With rev-vdW-DF2, we obtain for GeSb2SnTe5 (space group R3m) (-1.2% biaxial strain in the (0001) plane) a volume of 31.6 Å³/atom.
Calculations on Ge3Si4Sn3 (space group Imm2) (+1.2% biaxial strain in the (100) plane) with PBE yield a volume of 26.2 Å³/atom.
Calculations on AlInO4Zn (space group R3m) with r²SCAN+D3(BJ)-ATM yield a volume of 11.1 Å³/atom.
Calculations on FeMn2Pd3 (space group Pmmm) with PBEsol (remark: not the ground state) yield a volume of 13.9 Å³/atom.
Calculations on Cu2FeSSe2 (space group P3m1) (+2% uniaxial strain along [11-20]) with PBEsol yield a volume of 17.6 Å³/atom.
Calculations on BGaMnO4 (space group Ccc2) with PBE+U yield a volume of 12.7 Å³/atom.
With PBE, we obtain for rhodochrosite (MnCO3) (space group R-3c) (-1% biaxial strain in the (10-10) plane) a volume of 10.4 Å³/atom. In the lab, unstrained MnCO3 (R-3c) shows a volume of 10.32 Å³/atom (diffraction).
With PBE, we obtain for AsNi6P3Sc (space group P-6m2) (-1.2% uniaxial strain along [0001]) a volume of 12.5 Å³/atom.
With r2SCAN, we obtain for ITl (space group F-43m) a volume of 61.2 Å³/atom. As measured, ITl (Pm-3m) has a volume of 36.99 Å³/atom (diffraction).
Calculations on Mg2HgSeTe2 (space group I-4m2) (+2.4% biaxial strain in the (001) plane) with PET-MAD-S 1.6 (machine-learned potential) yield a volume of 32.1 Å³/atom.
Calculations on CoF6GaLi (space group P321) with PBE+U yield a volume of 11.2 Å³/atom.
With PET-OMat-S (machine-learned potential), we obtain for B2 NiAl (space group Pm-3m) (-0.8% biaxial strain in the (111) plane) a volume of 11.9 Å³/atom. In experiments on unstrained NiAl (Pm-3m), the volume is 11.96 Å³/atom (diffraction).
With PBE, we obtain for orthorhombic Al6Mn (+0.75% biaxial strain in the (001) plane) a volume of 15.5 Å³/atom.
With PBE, we obtain for IrMoO5 (space group Amm2) (+3% biaxial strain in the (001) plane) a volume of 13.9 Å³/atom.
Calculations on CsI6Pb2Rb (space group P4/mmm) (at 4.5 GPa) with PBEsol yield a volume of 41.2 Å³/atom.
Calculations on CCa3Te (space group Pm-3m) (-2.25% uniaxial strain along [001]) with PET-MAD-S 1.6 (machine-learned potential) yield a volume of 24.5 Å³/atom.
With PBE, we obtain for AlGa3O6 (space group R3) a volume of 9.8 Å³/atom.
Calculations on Cl4Cs6O (space group R-3c) with PBE yield a volume of 41.0 Å³/atom. In the lab, it shows a volume of 38.18 Å³/atom (diffraction).
Calculations on MnNbP (space group Pnma) (-2% uniaxial strain along [010]) with PBE yield a volume of 13.1 Å³/atom.
Calculations on Ho2Co3GaSn4 (space group Cmc21) with PBE yield a volume of 19.0 Å³/atom.
With Tersoff (force field), we obtain for wurtzite ZnO (space group P63mc) (-3% biaxial strain in the (0001) plane) a volume of 11.4 Å³/atom. Experimentally, unstrained ZnO (P63mc) has a volume of 11.90 Å³/atom (293 K, diffraction).
Calculations on F6RbSnTl (space group P3m1) with AM05 yield a volume of 17.9 Å³/atom.
Calculations on Nb2O8TaTi (space group Pm) (-0.8% biaxial strain in the (010) plane) with PBEsol yield a volume of 11.3 Å³/atom.
Calculations on PbSn (space group P4/mmm) with PBEsol yield a volume of 30.2 Å³/atom.
Calculations on Al10Co3PtRh (space group Pm) (+0.75% biaxial strain in the (001) plane) with PBEsol yield a volume of 15.7 Å³/atom.
With SevenNet-0+D3(BJ) (machine-learned potential), we obtain for AgGeLa3S7 (space group P63) a volume of 22.5 Å³/atom.
With PBE, we obtain for B5P6Sb (space group Cm) a volume of 14.3 Å³/atom.
Calculations on CoNiSe2 (space group P-3m1) (at 2.5 GPa) with PET-OMat-S (machine-learned potential) yield a volume of 14.7 Å³/atom.
Calculations on Mg2STe (space group P3m1) with PBEsol yield a volume of 27.5 Å³/atom.
Calculations on CoNiSi4 (space group R-3m) with MACE-MPA-0 (machine-learned potential) yield a volume of 13.1 Å³/atom.
With PBE, we obtain for AlGa2N3 (space group Cc) a volume of 11.5 Å³/atom.
With LDA, we obtain for MgO2Zn (space group P3m1) a volume of 11.5 Å³/atom.